First-principles data

Task: estimate the GGA-PBEsol result for a free-standing 2D crystal of iron thiophosphate.
Answer: vacuum work function 5.23 eV

Q: What does GFN1-xTB (tight binding) give for tetragonal ZrTi3O8 [#115] (biaxial ε∥ = +2.4%, (001) plane)?
A: The E_strain is 6.365 meV per atom and the mean in-plane stress (negative in compression) is 3.841 GPa.

Q: What does GGA-PBEsol give for 1T-vanadium(IV) telluride?
A: The magnetization M is 0.18 μ_B/atom.

Task: estimate the RPBE result for tetragonal vanadium(III) nitride [#129] (pressurized to 8 GPa).
Answer: electronic DOS g(EF) 0.769 states/eV per atom and mean Fermi velocity ⟨vF⟩ 4.492 10⁵ m/s

Task: estimate the r2SCAN+rVV10 result for rhombohedral GeGa2Te4 [#166] (fixed GeSb2Te4 cell).
Answer: DOS near EF (about ±0.2 eV) 0.317 states/eV per atom

Q: What does mBJ give for GaScAl2O6 [I-42m]?
A: The effective mass of electrons is 1.04 m0.

Task: estimate the HSE06@PBE result for alpha-quartz GeO2 [P3221] (-1.5% uniaxial strain along [1-100]).
Answer: theoretical band gap 5.28 eV
When unstrained GeO2 (hexagonal, quartz type, P3121) is measured, the band gap is 6.6 eV.

Task: estimate the GGA-PBE result for Ga3AlP3As [Cm] (+3% biaxial strain in the (001) plane).
Answer: cell volume per atom 22.4 Å^3/atom

Task: estimate the AM05 result for orthorhombic YHf2Ta [#25].
Answer: DOS near EF (about ±0.2 eV) 0.973 states/eV per atom

Task: estimate the TPSS result for rhombohedral Cd2SSe [#166].
Answer: enthalpy of formation -0.52 eV/atom

Task: estimate the CHGNet 0.3.0 (machine-learned potential) result for tetragonal HfZrTiSiO8 [#119] (biaxial ε∥ = -0.8%, (001) plane).
Answer: E_strain 1.491 meV per atom and mean in-plane stress (negative in compression) -2.588 GPa

Task: estimate the PBE+D3(BJ) result for trigonal Al4Se3S [#156] (biaxial ε∥ = +1.5%, (0001) plane).
Answer: E_strain 3.717 meV per atom and mean in-plane stress (negative in compression) 1.681 GPa

Q: What does LDA give for hexagonal actinium mononitride [#186] (biaxial ε∥ = -0.75%, (0001) plane)?
A: The cell volume per atom is 23.7 Å^3/atom.

Q: What does PBE+U give for orthorhombic KMnVO4 [#62]?
A: The cell volume per atom is 14.5 Å^3/atom.
Measurements on KMnVO4 (P21/c) find a volume of 14.10 Å³/atom (293 K, diffraction).

Task: estimate the GGA-PBEsol result for trigonal tantalum(IV) carbide [#156] (pressurized to 6 GPa).
Answer: DOS near EF (about ±0.4 eV) 0.397 states/eV per atom

Task: estimate the PBE+D3(BJ) result for hexagonal CaIn2 [#194] (remark: doubtful: it includes the strain energy of another functional's geometry).
Answer: enthalpy of formation -0.49 eV/atom

Task: estimate the GGA-PBEsol result for orthorhombic KYTi2O6 [#38] (fixed KYHf2O6 cell).
Answer: effective mass of electrons 3.33 m0

Task: estimate the PET-OMat-S (machine-learned potential) result for L10 PtHg.
Answer: cell volume per atom 18.2 Å^3/atom
In experiments on it, the volume is 16.88 Å³/atom (diffraction).

Task: estimate the MACE-MPA-0 (machine-learned potential) result for orthorhombic HfZrNb2O8 [#25] (biaxial ε∥ = +1.5%, (001) plane).
Answer: cell volume per atom 11.5 Å^3/atom

Task: estimate the GGA-PBE result for orthorhombic GeSc2Se2Te2 [#44].
Answer: effective mass of electrons 0.44 m0

Q: What does GGA-PBE give for tetragonal KMn4Sn2 [#140]?
A: The lattice parameter a is 8.512 Å and the cell parameter along the c axis is 7.722 Å.

Task: estimate the r²SCAN result for tetragonal PbSn [#119].
Answer: DOS near EF (about ±0.2 eV) 0.512 states/eV per atom and mean Fermi velocity ⟨vF⟩ 12.54 10⁵ m/s

Task: estimate the GGA-PBEsol result for orthorhombic FeCoB2 [#31].
Answer: lattice parameter a 2.985 Å, lattice parameter b 5.215 Å, cell parameter along the c axis 3.924 Å, volumetric mass density 7.415 g/cm³, nearest-neighbor distance averaged over all atoms 1.952 Å and shortest Fe–X distance (X in the first shell) 2.106 Å

Task: estimate the LDA result for cubic zirconium monotelluride [#225].
Answer: DOS near EF (about ±0.2 eV) 0.984 states/eV per atom